DFT results

According to optB86b-vdW, monoclinic SnP6S (space group Cm) has a density of 3.39 g/cm³, an energy above competing phases of 92 meV/atom and a states at Fermi level of 0.12 per eV per atom. At the r2SCAN level, tetragonal CoNbLi2As2 (space group P-4m2) shows a largest atomic moment of 1.61 μB, a magnetisation of 0.00 T, a size of the spin polarisation at Fermi level of 0.0 % and a lead of parallel spins over the best other order of -89 meV per magnetic atom. According to PBEsol, BeAl2C2 (space group Pnma) (compare: mixture) has a band gap in PBEsol of 0.32 eV. According to r²SCAN, on the structure from r²SCAN, monoclinic Ag2CdC4N4 (space group C2/m) has an electronic permittivity in r2SCAN of 3.16. At the PBE level, cubic RhDyTe (space group F-43m) (remark: 4f moments left out) shows a net moment of 0.00 μB per atom. Measurements on GeSe0.5S0.5 (alloy, Pnma) find a band gap of 1.38 eV (polarised absorption and photoreflectance). At the HSE06 level, hexagonal ordered GeSe0.5S0.5 (space group P63mc) shows a calculated band gap of 0.49 eV. At the r2SCAN level, IrPTe (space group P213) shows a calculated least direct gap of 1.80 eV. According to PBEsol, monoclinic WVNaO6 (space group Cm) has a density of 5.05 g/cm³. According to r²SCAN+D4, P4S3Br2 (space group Cm) has an energy of formation of -0.20 eV per atom. At the r2SCAN level, monoclinic sodium metasilicate (space group C2/m) shows a bulk modulus of 139 GPa. According to r2SCAN, trigonal Pt2BaNaAs2 (space group P-3m1) has a volume of 23.7 Å³ per atom. According to PBE0, hexagonal B2SO6 (space group P6/mcc) has a calculated least direct gap of 9.45 eV, a density of 1.89 g/cm³ and an energy above competing phases of 35 meV/atom. At the HSEsol level, In4IBr3 (space group Pmm2) shows a calculated least direct gap of 1.51 eV, a density of 5.32 g/cm³ and an energy above competing phases of 9 meV/atom. According to PBEsol, orthorhombic Ni8Rb9O17 (space group Imm2) (compare: mixture) has a volume in PBEsol of 19.68 Å³ per atom, a formation energy in PBEsol of -1.126 eV per atom and a largest moment on an atom in PBEsol of 0.74 μB. At the G0W0 with the Bethe-Salpeter equation (from r²SCAN) level, BaMg2Mo3O12 (space group P63/m) shows a calculated optical gap by G0W0 and the Bethe-Salpeter equation of 4.56 eV, an energy of the lowest direct exciton by G0W0 and the Bethe-Salpeter equation of 4.58 eV and a calculated binding energy of the exciton that the optical gap counts of 2.56 eV. At the HSE06 level, cubic Rb3SbSe4 (space group I-43m) shows a calculated least direct gap of 2.57 eV. Experimentally, Fe2O3 (R-3c) has an ordered moment of 4.22 μB (for Fe). Experimentally, Fe2O3 (maghemite) has a saturation magnetisation of 0.535 T. At the r²SCAN+U level, triclinic ferric oxide (space group P-1) shows a largest atomic moment of 3.96 μB, a magnetisation of 0.00 T and a lead of parallel spins over the best other order of -175 meV per magnetic atom. At the r²SCAN+rVV10 level, trigonal B3AsO6 (space group P31m) shows a bulk modulus of 65 GPa. According to r²SCAN+U, Cr3Ir4O14 (space group Pnnm) has a volume of 10.3 Å³ per atom. At the r2SCAN level, hexagonal Ta4UC2N3 (space group P63mc) shows a density of 14.85 g/cm³, a cohesive energy of 7.77 eV/atom and a states at Fermi level of 0.154 per eV per atom. At the r2SCAN level, cubic WRbN2 (space group Fd-3m) shows an energy of formation of -0.55 eV per atom. At the r²SCAN+rVV10 level, orthorhombic FeNiS (space group Cmcm) shows a density of 5.41 g/cm³, an energy above competing phases of 130 meV/atom, a cohesive energy of 4.57 eV/atom and a states at Fermi level of 0.41 per eV per atom. According to r2SCAN, Ca3Ni9Zn4In2 (space group Cmmm) has a net moment of 0.00 μB per atom. At the r2SCAN level, Sr2Mn2CuP2N (space group Immm) shows a net moment of 0.00 μB per atom.